First-principles data

r²SCAN gives Li3In (Fm-3m) a volume per atom of 18.4 Å³/atom.
PBEsol predicts that GaAl6Sb7 (I-4m2) has a volume per atom of 29.2 Å³/atom.
r²SCAN predicts that ordered ZnSe0.2Te0.8 (R3m) has a volume per atom of 27.4 Å³/atom.
LDA gives BN (F-43m) a volume per atom of 5.8 Å³/atom. When BN (F-43m) is measured, the volume is 5.91 Å³/atom (diffraction).
PBE predicts that AuAgSc2 (Fm-3m) has a volume per atom of 20.0 Å³/atom.
PBE gives VCrSe2 (C2/m) (+2% isotropic strain within the (001) plane) a volume per atom of 18.4 Å³/atom.
r²SCAN predicts that BaMgTe2O7 (Ama2) (-1.5% uniaxial strain along [100]) has a volume per atom of 14.1 Å³/atom. Experimentally, unstrained BaMgTe2O7 (Ama2) has a volume of 14.04 Å³/atom (296 K, diffraction).
PBEsol gives MnFeCo3Ni3 (P-4m2) (under 12 GPa pressure) a volume per atom of 10.0 Å³/atom.
PBEsol predicts that Al2AgCu (P-6m2) has a volume per atom of 14.9 Å³/atom.
PET-MAD-S 1.6 (machine-learned potential) gives In2AlAs3 (Imm2) a volume per atom of 26.4 Å³/atom.
GFN1-xTB (tight binding) gives ordered InP0.8As0.2 (R3m) (-3% isotropic strain within the (0001) plane) a volume per atom of 25.9 Å³/atom.
PBEsol gives alpha-quartz SiO2 a volume per atom of 12.8 Å³/atom. In experiments on SiO2 (P3121), the volume is 12.54 Å³/atom (diffraction).